1. cubic Y3GaN (space group Pm-3m): DFT (r2SCAN) V/N 21 Å^3/atom
2. tetragonal SrAgTeF (space group P4/nmm): r²SCAN+rVV10 calculated band gap Eg 1.9 eV
3. monoclinic Hg5As2I4 (space group P21): r²SCAN+rVV10 V/N 34 Å^3/atom
4. tetragonal Pd5HgSb (space group P4/mmm): DFT (r2SCAN) V/N 17 Å^3/atom
5. hexagonal Na2S (space group P63/mmc): an independent-particle absorption spectrum (r²SCAN+rVV10, shifted to HSE06's gap) Δn(589 nm) 0.009, RI at 589 nm 2.04, calculated absorption onset relative to the band gap 0.12 eV
6. anti-NiAs-type NbN: DFT (r2SCAN) ρph(300 K) along the best-conducting direction (r2SCAN) 15.24 micro-ohm cm, ρ_max/ρ_min over crystal directions in r2SCAN 1.28, phonon-limited electrical resistivity at 77 K from the Ziman formula 1.25 micro-ohm cm, phonon-limited temperature coefficient of resistivity α (r2SCAN, 300 K) 0.46 % per K, τ_Drude (300 K, r2SCAN) 28.6 fs, Drude plasma frequency calculated with r2SCAN 3.10 eV; vs expt.: NbN (Fm-3m): plasma energy = 10.6 eV (film, ellipsometry)
7. monoclinic PNO4 (space group P21/c): r²SCAN+rVV10 net spin moment 0.0 μ_B/atom
8. tetragonal BiO2 (space group P42/mnm): DFT (r2SCAN) E_f -1.0 eV atom⁻¹